Computed values

BeSiBiSb in Cc; r2SCAN; atomic volume 25.9 Å3/atom
Rb2LiTlCl6 in Fm-3m; r2SCAN; lowest zone-center optical phonon frequency (negative if imaginary) -35.96 cm^-1; orientationally averaged electronic relative permittivity εr,∞ 3.078; long-wavelength refractive index n∞ averaged over polarisation directions 1.754; birefringence Δn (ne − no) 0.000
ordered Sc₀.₅In₀.₅N in C2/m, no. 12, uniaxial [001] strain of +1.2%; r2SCAN; longest N–X distance (X = first-shell neighbor) 2.375 angstrom; strain averaged over the two transverse directions -0.279 %
KTlI2 in R3m; DD-r²SCANH; calculated band gap 4.64 eV
ordered Hf₀.₂₅Zr₀.₇₅VN in I4mm, no. 107; r²SCAN+SOC; formation energy per atom -1.36 eV per atom
In4Al3As2Bi5 in R3m; AM05 (remark: doubtful: it includes the strain energy of another functional's geometry); formation energy per atom 0.04 eV per atom
LiGaO₂ in I4̄2d, no. 122; r2SCAN; lattice thermal conductivity at 300 K, averaged over x, y and z 22.11 W/m·K; κL perpendicular to c at 300 K 18.45 W/m·K; lattice thermal conductivity in the c direction at 300 K 29.44 W/m·K; average κL at 300 K (isotopically pure) 22.66 W/m·K; vs experiment: LiGaO2 (Pna21): thermal conductivity = 17 W/(m K) (single crystal, 295 K, 3-omega)
AlP in P42/mnm; PBEsol+D3; calculated direct gap Eg,dir 1.759 eV; vs experiment: AlP (F-43m): smallest direct gap = 3.6 eV (298 K, at zone centre)
ordered Cs₀.₅Na₀.₅SnCl₃ in R3, no. 146; SG4; hole eff. mass (directional harmonic avg.) 1.113 m₀
ordered Ga₀.₅Al₀.₅P₀.₂₅As₀.₇₅ in Fmm2, no. 42, under biaxial strain of +1.5% in the (001) plane; HSE06; calculated direct gap Eg,dir 1.920 eV
Be4Te3O in P-43m; MACE-MPA-0 (machine-learned potential) (remark: without LO-TO splitting); maximum zone-center phonon frequency (no LO-TO splitting) 541 cm^-1
SrIrNiP₂ in I4̄m2, no. 119; PBEsol+DMFT; largest long-lived d-shell local moment in the paramagnetic state 0.130 μ_B; largest instantaneous d-shell moment m_inst 1.000 μ_B; QP mass enhancement 1.146
NaScRuH₆ in F4̄3m, no. 216; PET-OMAD-S (machine-learned potential); compression modulus 72 GPa
AgPdZn₂ in P4/mmm, no. 123; PBEsol (remark: doubtful); mean Fermi velocity ⟨vF⟩ 9.537 10⁵ m/s
LaAgO₂ in P6₃/mmc, no. 194; r²SCAN+D3(BJ)-ATM; calculated direct gap Eg,dir 3.414 eV
YAuZnIn in F4̄3m, no. 216; PET-OMAD-S (machine-learned potential); lowest zone-center optical phonon frequency (negative if imaginary) 92.67 cm^-1
Cs2AgTaSe4 in Fddd, +2% uniaxial strain along [010]; HSE06; calculated band gap 2.97 eV
RbAuSeTe2 in C2/c; r2SCAN (remark: without LO-TO splitting); maximum zone-center phonon frequency (no LO-TO splitting) 189 cm^-1
rhombohedral Bi, under biaxial strain of +1.6% in the (112̄0) plane; HSE06; atomic volume 36.8 Å3/atom; vs experiment: unstrained Bi (R-3m): volume = 35.07 Å³/atom (78 K, diffraction)
Rb₂SF₄Cl₂ in I4/m, no. 87; G0W0+BSE; lowest direct exciton binding energy 1.369 eV; energy of the lowest optically active exciton 3.250 eV; n at 589 nm including e–h interaction 1.747
KLaIn2Br6 in R3; PET-OMat-S (machine-learned potential); formation energy per atom -1.57 eV per atom
SrRh₄P₃ in P4/mmm, no. 123; r2SCAN; basal-plane resistivity due to electron-phonon scattering at 300 K 17.72 micro-ohm cm; phonon-limited resistivity along the c axis at 300 K 33.26 micro-ohm cm; electron-phonon coupling strength λ 0.316; electron mean free path at 300 K 9.008 nm
Hf₂TaVS₄Se₄ in C2/m, no. 12; r²SCAN+D3(BJ) (remark: without LO-TO splitting); maximum zone-center phonon frequency (no LO-TO splitting) 342 cm^-1
HgZn₂SeTe₂ in P3m1, no. 156; PBEsol; single-crystal elastic constant C44 17.81 GPa; Voigt-Reuss-Hill Poisson ratio ν_VRH 0.327; vL (polycrystal) 3.380 km s⁻¹; shear sound speed (polycrystalline) 1.715 km s⁻¹; Debye characteristic temperature from elastic data 188.3 K
ordered K₀.₂₅Na₀.₂₅Li₀.₅BeP in C2/m, no. 12; r2SCAN; CBM effective mass 0.45 m₀
ordered CaGa₀.₅Al₀.₅ in R3m, no. 160; r²SCAN+D3(BJ) (remark: doubtful: differences from other cells or methods may come from unequal k-meshes, smearings or other settings); lowest zone-center optical phonon frequency (negative if imaginary) 72.16 cm^-1
Cu2HgSnSe2Te2 in Fmm2, -1% uniaxial strain along [010]; PBEsol (remark: without LO-TO splitting); maximum zone-center phonon frequency (no LO-TO splitting) 206 cm^-1
Sr₂AlO₄ in I4/mmm, no. 139; HSE12s; lowest zone-center optical phonon frequency (negative if imaginary) 129.9 cm^-1
SnCdZnO₃ in P3̄m1, no. 164; r2SCAN; lowest zone-center optical phonon frequency (negative if imaginary) -119.3 cm^-1
LaAu4 in I4/mmm; HSEsol; D(E) averaged from about 0.4 eV below to about 0.4 eV above EF 0.313 states/eV per atom
YCu₂Sn in Fm3̄m, no. 225; r²SCAN-L; atomic volume 18.1 Å3/atom
RbAuH₃ in I4/mmm, no. 139; optPBE-vdW; CBM effective mass 0.38 m₀